DFT results

Calculations on Cl6Cs2KRb3 in C2/m with r²SCAN+rVV10 yield an atomic volume of 36.5 Å³ per atom.
With r²SCAN+U, we obtain for Ca3YMn4O12 in Pm an atomic volume of 10.6 Å³ per atom.
With r²SCAN, we obtain for Ca3Au4In2Ga2 in P-3m1 an atomic volume of 22.8 Å³ per atom.
Calculations on ClCoHO in P63mc with r²SCAN+U+rVV10 yield an atomic volume of 12.3 Å³ per atom.
Calculations on K2Cm2Ti3O10 in I4/mmm with r²SCAN yield an atomic volume of 12.9 Å³ per atom.
With r²SCAN+rVV10, we obtain for C10H12CoNO7P in P-1 an atomic volume of 8.8 Å³ per atom.
With r²SCAN, we obtain for Sr2Rh3Ga5 in Ibam an atomic volume of 19.2 Å³ per atom.
Calculations on CrK3O4 in Fmm2 with r²SCAN+U yield an atomic volume of 17.2 Å³ per atom.
With r²SCAN, we obtain for AgCa2Ge in P4/mmm an atomic volume of 24.2 Å³ per atom.
Calculations on PdCrF6 in R-3 with r²SCAN+U yield an atomic volume of 12.0 Å³ per atom.
Calculations on Li5AlO4 in Pmmn with r²SCAN yield an atomic volume of 9.2 Å³ per atom. In the lab, Li5AlO4 (Pmmn) shows a volume of 9.36 Å³/atom (diffraction).
With r²SCAN, we obtain for CsO6PtTe in P312 an atomic volume of 18.0 Å³ per atom.
Calculations on YScIr in C2/m with r²SCAN yield an atomic volume of 22.6 Å³ per atom.
Calculations on AgScP2O7 in C2 with r²SCAN yield an atomic volume of 12.1 Å³ per atom.
Calculations on Sc6Ni5Rh in Cmmm with r²SCAN yield an atomic volume of 15.8 Å³ per atom.
Calculations on Ag4MgO8Pd3 in C2/m with r²SCAN yield an atomic volume of 13.0 Å³ per atom.
With r²SCAN, we obtain for Co3CrNi2 in C2/m an atomic volume of 11.0 Å³ per atom.
Calculations on AgCr2MgO8 in C2/m with r²SCAN yield an atomic volume of 13.0 Å³ per atom.
With r²SCAN+rVV10, we obtain for Br6CaRb2Sn in P21/c an atomic volume of 35.0 Å³ per atom.
Calculations on BrC7F4N in Pna21 with r²SCAN+rVV10 yield an atomic volume of 13.5 Å³ per atom. Experimentally, it has a volume of 14.34 Å³/atom (180 K, diffraction).
Calculations on Cs2F6V in Cmcm with r²SCAN+U yield an atomic volume of 18.3 Å³ per atom.
With r²SCAN, we obtain for Bi3Rh2 in R-3c an atomic volume of 24.1 Å³ per atom.
With r²SCAN, we obtain for B2BaO6Y in C2/c an atomic volume of 13.4 Å³ per atom.
Calculations on MnRu2Ti in P4/mmm with r²SCAN yield an atomic volume of 13.9 Å³ per atom.